How well do first-principles methods describe cubic perovskite PbGeO3?

Bulk modulus: calculated: DFT (LDA) 197.9 GPa; DFT (PBEsol) 179.8 GPa; vdW-DF3-opt2 169 GPa; DFT (PBE) 161.4 GPa; vdW-DF 122.5 GPa; vdW-DF2 113 GPa; MACE-MPA-0 (machine-learned potential) 172.1 GPa; DFT (r2SCAN) 193 GPa | experiment: 196 GPa (powder, Birch-Murnaghan fit to diamond-anvil-cell P-V data)